## Ti3Te2 [I4/mmm], on the lattice of Hf3Te2
HSEsol results
near-Fermi-level density of states (DOS, window half-width ≈ 0.2 eV): 0.590 states/eV per atom

## CsZnSb [R3m]
PBEsol results
lowest optical-branch frequency at the BZ center (negative for an imaginary mode): 39.34 cm-1
mean phonon thermal conductivity κ$_{ph}$ at a temperature of 300 K: 1.399 W/(m K)
κ$_{lat}$ ⊥ c at 300 K: 1.736 W/(m K)
phonon thermal conductivity along the c-axis at 300 K: 0.724 W/(m K)
average κ$_{L}$ at 300 K (isotopically pure): 1.422 W/(m K)

## TeAsBr [P3m1]
PET-MAD-S 1.6+D3(BJ) (machine-learned potential) results
atomic volume: 28.9 Å3/atom

## MgAl$_{2}$SeS$_{2}$Te [P1]
r2SCAN results
calculated minimum direct energy gap: 2.922 eV

## MgTiZnGa [Pmmm]
HSE06 results
formation energy from the elements: -0.26 eV per atom

## Ag$_{4}$CuAu$_{3}$Sb$_{4}$ [I$\bar{4}$2m]
HISS results
near-Fermi-level density of states (DOS, window half-width ≈ 0.4 eV): 0.245 states/eV per atom

## Ag$_{2}$InGaTe$_{4}$ [I$\bar{4}$2m]
HSE06 results
calculated minimum direct energy gap: 0.605 eV
measured: AgGa0.5In0.5Te2 (alloy, I-42d): band gap 1.12 eV (film, 295 K, optical absorption edge)

## Ta$_{2}$WO$_{8}$ [Cm], +2.25% equibiaxial strain in (001)
SevenNet-0 (machine-learned potential) results
remark: doubtful
energy relative to the unstrained structure: 23.27 meV/atom
half-trace of the in-plane stress tensor (compression negative): 11.09 GPa

## SrAl$_{4}$O$_{7}$ [C2/c], +1% equibiaxial strain in (001)
HSE06 results
calculated minimum direct energy gap: 5.425 eV
measured: SrAl4O7 (C2/c): optical gap 5.11 eV (powder, doped with 15% Dy3+, combustion synthesis, UV absorption)

## Cs3KLi2P2 [Pm]
HSE06 results
calculated minimum direct energy gap: 1.645 eV

## Ti$_{3}$AlC$_{2}$ MAX phase
HSE06 results
calculated electronic band gap: 0.00 eV
measured: band gap 0 eV (MAX phase, a metal, no gap)

## Mg$_{3}$TaRh$_{4}$ [R$\bar{3}$m]
SCAN results
near-Fermi-level density of states (DOS, window half-width ≈ 0.2 eV): 0.296 states/eV per atom

## SrCaGe$_{2}$Se$_{4}$ [P2/m], +1.2% equibiaxial strain in (001)
PBEsol results
lowest optical-branch frequency at the BZ center (negative for an imaginary mode): 11.31 cm-1

## Li$_{2}$MgIr$_{3}$Ni$_{3}$Ga$_{3}$ [Imm2]
PBEsol results
atomic volume: 12.4 Å3/atom

## CaMgW$_{2}$O$_{8}$ [I$\bar{4}$]
LDA results
remark: doubtful: the cell and its end members may not have kept one structure
ΔH$_{mix}$ relative to CaWO$_{4}$ (I41/a) and MgWO$_{4}$ (I41/a): 16.74 meV/atom

## MgV$_{2}$Cl$_{6}$ [C2/m]
r2SCAN results
remark: not the ground state; doubtful: it includes the strain energy of another functional's geometry
formation energy from the elements: -1.86 eV per atom